optB86b-vdW predicts that orthorhombic lithium gallium sulfide has an average volume per atom of 20.1 Å3/atom. In experiments on it, the volume is 19.90 Å³/atom (diffraction).
PBE predicts that chalcostibite copper antimony disulphide has a ΔHf of -0.25 eV/atom. In experiments on it, the formation enthalpy is -126.9 kJ/mol (powder, 298 K, EMF with a Cu+ solid electrolyte).
B3LYP predicts that CsSmGeSe4 (space group P212121) has a ΔHf of -1.34 eV/atom.
r2SCAN gives CdI2-type manganese diiodide a calculated energy gap of 2.56 eV. In experiments on MnI2 (P-3m1), the band gap is 4.4 eV (film, 1 layer, scanning tunnelling microscopy and spectroscopy).
r2SCANh predicts that B1 niobium(IV) carbide (remark: without LO-TO splitting) has a highest phonon wavenumber at q = 0 (without LO–TO splitting) of 522 cm-1. Experiment gives it a zone-centre TO phonon of 17 THz, or 567 cm⁻¹ (zone-centre optical mode, TO and LO not distinguished).
PBE+D3 predicts that B1 lithium fluoride (remark: of the electrons alone, at long wavelengths) has an optical index n of 1.44 and a double refraction of 0.000. Experiment gives it a refractive index of 1.392 (single crystal, visible).
optB86b-vdW gives cubic CABB a ΔHf of -1.16 eV/atom.
HSE06 predicts that dimagnesium plumbide (space group Fm-3m) has a compression modulus of 42 GPa. In experiments on it, the bulk modulus is 38.6 GPa (Voigt average from measured stiffnesses).
HSE06+D3 gives AlNb4C3 (space group P63/mmc) an elastic tensor component C33 of 413 GPa, an elastic tensor component C44 of 204 GPa and an elastic tensor component C66 of 180 GPa.
revPBE+D3 predicts that chalcopyrite copper iron disulfide (remark: D3 may have made this false; the same as without the splitting, since it is a metal in revPBE+D3) has a highest Γ-point phonon frequency including LO-TO splitting of 398 cm-1.
r2SCAN0 predicts that CsCl-type CsAu (space group Pm-3m) (on the r2SCAN structure) has a calculated minimum direct energy gap of 2.66 eV.
HSE06 predicts that RbYTe2O6 (space group Pnma) has a ΔHf of -1.90 eV/atom.
r2SCAN+D4 gives holmium ferrite (space group Pnma) a ΔHf of -2.90 eV/atom. Measurements on HoFeO3 (Pnma) find a formation enthalpy of -1389 kJ/mol (compiled experimental thermochemistry).
HSE06 gives half-Heusler ZrCoSb (space group F-43m) a ΔHf of -0.68 eV/atom.
an optimally tuned hybrid with spin-orbit coupling predicts that Ag2MoI4O14 (space group C2/c) (on the r2SCAN structure) has a calculated energy gap of 4.55 eV.
BEEF-vdW gives LaOs2 (space group P63/mmc) a unit cell dimension a of 5.394 angstrom and a unit cell dimension c of 9.312 angstrom. In experiments on it, a = 5.419, c = 9.083 Å (MgZn2 type (C14)).